- α-V2O5, under uniaxial strain of +3% in the [010] direction: DFT-PBEsol volume 12.5 Å³ per atom [observed: unstrained V2O5 (Pmmn): volume 12.80 Å³/atom (292 K, diffraction)]
- monoclinic MoInO4F (C2/m, #12), +3% strain along the [001] axis, no transverse cell relaxation: DFT-PBEsol (remark: without LO-TO splitting) highest zone-center phonon frequency 973 cm⁻¹
- monoclinic AuRbCs3I2Cl (Pm, #6): DFT-PBEsol calculated band gap 3.34 eV
- Ca3AlN3 (P4/mmm), +2% uniaxial strain along [001]: SG4 lowest optical phonon at the zone centre (negative if imaginary) 115.8 cm⁻¹
- monoclinic Nb2InScO8 (P2, #3): DFT-r2SCAN volume 11.9 Å³ per atom
- HfTi2Al4 (I4/mmm): r2SCAN+SOC density of states within about 0.2 eV of the Fermi level 0.670 states/eV per atom
- trigonal GaInPAs (P3m1, #156), biaxially strained by +1.6% in the (10-10) plane, cell otherwise fixed: DFT-HSE06 calculated smallest direct gap 0.577 eV, energy relative to the unstrained cell 6.402 meV/atom, mean in-plane stress, positive in tension 2.543 GPa
- baddeleyite-type TaNO: DFT-r2SCAN volume 10.7 Å³ per atom [observed: volume 10.66 Å³/atom (diffraction)]
- tetragonal Zr2ScMg (P4mm, #99): DFT-PBEsol resistivity times mean free path, ρλ (mean over directions) 13.63 10⁻¹⁶ Ω m², resistivity times mean free path, ρλ (in the basal plane) 11.67 10⁻¹⁶ Ω m², resistivity times mean free path, ρλ (along c) 20.55 10⁻¹⁶ Ω m², Poisson's ratio (Hill average) 0.304, longitudinal speed of sound in a polycrystal 4.826 km/s, transverse speed of sound in a polycrystal 2.561 km/s
- TaP (Pnma): DFT-r2SCAN volume 16.2 Å³ per atom
- monoclinic In6S2Se2Te5 (C2/m, #12): rVV10 volume 29.4 Å³ per atom
- trigonal AlGaIn4As6 (P3m1, #156): PET-OMAD-S+D3(BJ) (machine-learned potential) bulk modulus 63 GPa
- SrTlO6I (P312): PBEsol+D3 volume 15.6 Å³ per atom
- monoclinic InCl2Br (C2/m, #12), [010], [001] shear strain component = +4.5%: HSE06+D3 (remark: without LO-TO splitting) highest zone-center phonon frequency 280 cm⁻¹
- orthorhombic AuPtIrMn (Pmmm, #47): PET-OMat-S (machine-learned potential) (remark: not the ground state) lowest optical phonon at the zone centre (negative if imaginary) 97.13 cm⁻¹
- tetragonal TiCu2Ag2S4 (I-42m, #121): BLYP calculated smallest direct gap 1.635 eV
- hexagonal LaSeF (P-6m2, #187): DFT (LDA) (remark: without LO-TO splitting) highest zone-center phonon frequency 327 cm⁻¹
- ZrMoS3Te (P3m1): vdW-DF2 formation energy -0.89 eV per atom
- tetragonal AgZn3Ca8 (P422, #89): N12 density of states within about 0.4 eV of the Fermi level 0.902 states/eV per atom
- orthorhombic AlWMo (Cmcm, #63): DFT-r2SCAN density 11.01 g/cm³, mean distance to the nearest neighbour 2.681 Å, lattice constant a 3.174 Å, lattice constant b 13.04 Å, lattice constant c 4.474 Å, mean distance from the Mo site to its 8 nearest neighbours 2.715 Å
- trigonal Cu2CdSrAs2 (P-3m1, #164): TM density of states within about 0.2 eV of the Fermi level 0.106 states/eV per atom
- rhombohedral Zn2Cd3Se2Te3 (R3m, #160), biaxially strained by +1.5% in the (0001) plane, cell otherwise fixed: DFT-PBEsol (remark: without LO-TO splitting) highest zone-center phonon frequency 211 cm⁻¹
- tetragonal Ag3CaSr2 (P4/mmm, #123): DFT (LDA) (remark: doubtful: it includes the strain energy of another functional's geometry) formation energy -0.24 eV per atom
- monoclinic ordered Zr0.5Ti0.5Se2 (P2/m, #10): r2SCAN+rVV10 volume 23.8 Å³ per atom [observed: volume 23.13 Å³/atom (diffraction)]
- hexagonal Zn3Rh2PtZr3 (P-62m, #189): TM calculated band gap 0.00 eV
- monoclinic AlGa4In2AsSb6 (Cm, #8): DFT-r2SCAN volume 29.6 Å³ per atom
- monoclinic ordered Cs0.2K0.8H (C2/m, #12): TASK hole mass (harmonic mean over directions) 2.108 m_e
- trigonal Al6PAs4Sb (P3m1, #156): DFT-r2SCAN density 3.618 g/cm³, mean distance to the nearest neighbour 2.459 Å, lattice constant a 4.037 Å, lattice constant c 19.98 Å, mean distance from the Al site to its 4 nearest neighbours 2.482 Å
- cubic ZnCu2Ti (F-43m, #216): DFT-r2SCAN (remark: without LO-TO splitting) highest zone-center phonon frequency 282 cm⁻¹
- orthorhombic SnWNbP (Imm2, #44): DFT-PBEsol Poisson's ratio (Hill average) 0.324, longitudinal speed of sound in a polycrystal 5.124 km/s, transverse speed of sound in a polycrystal 2.613 km/s, elastic Debye temperature 336.3 K
- orthorhombic Al2Ga2Zn4CaLi (C222, #21): optPBE-vdW (remark: doubtful: the cell and its end members may not have kept one structure) energy of mixing from CaZn2GaAl and LiZn2GaAl in the I-4m2 structure 5.461 meV/atom
- orthorhombic Al3InP3Sb (Pmm2, #25), +3% (001) biaxial strain: r2SCAN+rVV10 calculated band gap 1.24 eV